Simulation summary

| formula | space group | case | method | remark | result | experimental value |
|---|---|---|---|---|---|---|
| ordered PbGe0.25Sn0.75 | Cmm2, orthorhombic | uniaxial strain ε = +2.4% along [001] | hybrid DFT (HSE06) | - | electronic density of states near the Fermi level (within about 0.2 eV) 0.126 states/eV per atom; energy relative to the unstrained structure 2.247 meV/atom; uniaxial stress (+ tensile, − compressive) 0.791 GPa | - |
| Al2PN | P4/mmm | - | HISS | - | electronic density of states near the Fermi level (within about 0.4 eV) 0.077 states/eV per atom; max. Γ phonon freq. (computed cell) 577.4 1/cm | - |
| ScGa2AlN4 | R-3m | - | DFT (PBEsol) | - | Debye temperature (elastic) 756.7 K | - |
| ScHf2N | P6_3/mmc, hexagonal | - | DFT (r2SCAN) | - | lowest q = 0 optical phonon frequency ν_opt (minus sign if imaginary) 40.65 1/cm | - |
| NiPt2CoSi2 | R3m, rhombohedral | (0001) in-plane biaxial strain of -0.75% | hybrid DFT (HSE06) | - | average volume per atom 13.4 Å³ per atom | - |
| Sc2Zn2MgO6 | R3m, rhombohedral | - | hybrid DFT (HSE06) | - | theoretical energy gap 4.26 eV | - |
| Sr2CAs2ClBr | Cm, monoclinic | - | hybrid DFT (HSE06) | - | average As-site bond length (first coordination sphere) 1.749 angstrom | - |
| ZnS | P3m1 | -1% biaxial strain in the (11-20) plane | DFT (PBEsol) | - | average volume per atom 19.0 Å³ per atom | unstrained ZnS (16-layer polytype, P63mc): volume = 19.78 Å³/atom (diffraction) |
| Ni2Pt3Co3 | Fmmm, orthorhombic | - | PBEsol+SOC | - | electronic density of states near the Fermi level (within about 0.4 eV) 1.288 states/eV per atom; maximum local spin moment 1.920 μ_B; maximum on-site orbital magnetic moment (absolute value) 0.098 μ_B | - |
| half-Heusler YNiBi | F-43m | - | WC | doubtful: the gap is so narrow that the bands may be inverted | electron band mass 0.70 m_e | - |
| Sn2MoHfS8 | C2/m, monoclinic | - | PET-OMat-S (machine-learned potential) | - | Hill shear modulus 22.55 GPa; aggregate Young's modulus Y (VRH) 55.03 GPa; νH 0.220; vL (polycrystal) 3.746 km s⁻¹; polycrystalline transverse sound velocity 2.244 km s⁻¹; Debye temperature (elastic) 257.2 K | - |
| SbAsSSe2 | C2/m | - | HSE06+D3(BJ) | doubtful: the gap is so narrow that the bands may be crossed or inverted | theoretical energy gap 0.11 eV | - |
| ZnSrLiF6 | P312, trigonal | - | HISS | - | lowest q = 0 optical phonon frequency ν_opt (minus sign if imaginary) -1426 1/cm | - |
| SnSe2O6 | P2_1/c, monoclinic | (100) in-plane biaxial strain of -1.2% | DFT (LDA) | - | average volume per atom 13.9 Å³ per atom | - |
| Pt2Ta | I4/mmm, tetragonal | - | r²SCAN-L | - | ΔEf -0.73 eV per atom | - |
| MoTa3 | P2/m, monoclinic | - | M06-SX | - | electronic density of states near the Fermi level (within about 0.2 eV) 0.683 states/eV per atom; Fermi-surface average of vF 6.315 10⁵ m/s | - |
| Cu2Co3Ge | Cmmm, orthorhombic | - | DFT (PBEsol) | - | magnetization M 0.51 Bohr magnetons per atom | - |
| tungsten diboride | R-3m, rhombohedral | - | WC | - | electronic density of states near the Fermi level (within about 0.2 eV) 0.125 states/eV per atom | - |
| Mo2YLaN6 | Amm2, orthorhombic | - | DFT (r2SCAN) | - | electron band mass 1.20 m_e | - |
| barium titanium selenide | P4mm, tetragonal | - | SOGGA | - | electronic density of states near the Fermi level (within about 0.2 eV) 0.320 states/eV per atom | - |
| GaAlIn4P4Sb2 | P1, triclinic | - | r²SCAN+SOC | - | theoretical minimum direct energy gap 0.495 eV | - |
| Hg2Cd2MgS5 | R3m, rhombohedral | - | AM05 | - | average volume per atom 24.9 Å³ per atom | - |
| rhombohedral lanthanum orthoferrite | R-3c, rhombohedral | uniaxial strain ε = -1% along [0001] | hybrid DFT (HSE06) | - | maximum local spin moment 4.187 μ_B | unstrained LaFeO3 (orthorhombic perovskite, Pnma): ordered moment = 3.9 μB (for Fe) |
| Y2CdSiO6 | R-3, rhombohedral | - | AM05 | - | electron band mass 0.47 m_e | - |
| ZnCu2Mg3Si2 | P3m1, trigonal | - | PET-OMat-S (machine-learned potential) | - | lowest q = 0 optical phonon frequency ν_opt (minus sign if imaginary) 74.05 1/cm | - |
| Mg3RbCs2H9 | R-3m, rhombohedral | uniaxial strain ε = -1% along [11-20] | hybrid DFT (HSE06) | - | lowest q = 0 optical phonon frequency ν_opt (minus sign if imaginary) 55.40 1/cm | - |
| InHgCsI6 | P312, trigonal | - | DFT (PBEsol) | doubtful | hole effective mass (harmonic mean over directions) 2.503 m_e | - |
| rubidium tetrachlorozincate | I4/mmm, tetragonal | - | DFT (r2SCAN) | without LO-TO splitting | highest phonon wavenumber at q = 0 (without LO–TO splitting) 220 1/cm | - |
| ZnV5 | Cmmm, orthorhombic | - | DFT (PBEsol) | - | average volume per atom 13.0 Å³ per atom | - |
| L12 Fe3Pt | Pm-3m | -2.4% biaxial strain in the (110) plane | hybrid DFT (HSE06) | doubtful: the cells may be in different spin or electronic states, so their differences needn't come from the stated change | energy relative to the unstrained structure -48.85 meV/atom; average in-plane normal stress (+ tensile, − compressive) -2.089 GPa | - |
| SnTi2PbO6 | Amm2, orthorhombic | (001) in-plane biaxial strain of +2.4% | DFT (LDA) | - | theoretical energy gap 1.04 eV | - |
| GaAlSrPo4 | I222, orthorhombic | - | r²SCAN+rVV10 | - | average volume per atom 35.2 Å³ per atom | - |